r²SCAN+U+rVV10 run on CdTi2Cl6 [C2] finished: largest local moment = 1.50 μ_B, μ0M = 0.00 T
r²SCAN+U run on Mn₂K₃RbF₁₂ [P-4m2] (remark: the magnetic order is undecided) finished: largest local moment = 2.50 μ_B, μ0M = 0.00 T, energy gain of the FM state over the most stable alternative spin configuration = 0.0 meV per magnetic atom
r²SCAN+U run on rubidium ferrite [Ima2] finished: largest local moment = 3.67 μ_B, μ0M = 0.00 T, energy gain of the FM state over the most stable alternative spin configuration = -338.2 meV per magnetic atom [experimental value: RbFeO2 (Pbca): ordered moment 3.925 μB (for Fe, neutron powder diffraction)]
r²SCAN+U run on RhMnF₆ [P-1] finished: largest local moment = 3.40 μ_B, μ0M = 0.00 T